monoclinic MoNbTa2C4 [C2/m, #12], +1.5% isotropic strain within the (100) plane
functional: PBEsol
longest distance from Mo to its first shell of neighbours: 2.237 Å
strain normal to the (100) plane: -1.163 %

2H-MoSSe [P63mc], at 1 GPa
functional: rev-vdW-DF2
volume: 18.7 Å³/atom

tetragonal GaIn2As3 [I-4m2, #119]
functional: PET-OMat-S (machine-learned potential)
elastic constant C44: 36.13 GPa
Poisson's ratio (Hill average): 0.273
Vickers hardness (empirical estimate): 4.159 GPa
longitudinal speed of sound in a polycrystal: 4.103 km/s
transverse speed of sound in a polycrystal: 2.292 km/s
elastic Debye temperature: 251.2 K

monoclinic Li4GeCO6 [C2, #5], external pressure of 16 GPa
functional: HSE06
computed band gap: 6.50 eV

rhombohedral ordered Cd0.4Zn0.6S [R3m, #160], +2.4% isotropic strain within the (0001) plane
functional: PBEsol
strain normal to the (0001) plane: -1.730 %

orthorhombic ZnCd2S2Se [Imm2, #44], (010) plane strained biaxially by -2.4%, remaining dimensions unchanged
functional: PBE
remark: doubtful
static dielectric constant: 10.0

Ag
functional: GFN1-xTB (tight binding)
longitudinal speed of sound in a polycrystal: 3.850 km/s
transverse speed of sound in a polycrystal: 1.490 km/s
elastic Debye temperature: 188.7 K
measured: longitudinal speed of sound = 3704 m/s (293 K), transverse speed of sound = 1.61 km/s (polycrystal, 295 K), Debye temperature = 226 K (from elastic constants, T to 0 K)

SrMg4Zr [P-6m2]
functional: LDA
remark: doubtful
density of states within about 0.4 eV of the Fermi level: 1.013 states/eV per atom

rhombohedral Ni5Fe2 [R-3m, #166], (11-20) plane strained biaxially by +1.5%, remaining dimensions unchanged
functional: PBEsol
computed band gap: 0.00 eV

WMoTe4, sheet, +1% biaxial strain in its plane
functional: HSE06@PBE
ionization energy: 4.90 eV

orthorhombic TaLaN2O [Fmmm, #69], uniaxial [010] strain of -2%
functional: PBEsol
remark: doubtful
hole mass (harmonic mean over directions): 0.297 m_e

orthorhombic Mg3PAs [Pmm2, #25], +2% isotropic strain within the (001) plane
functional: PET-OMat-S (machine-learned potential)
volume: 24.0 Å³/atom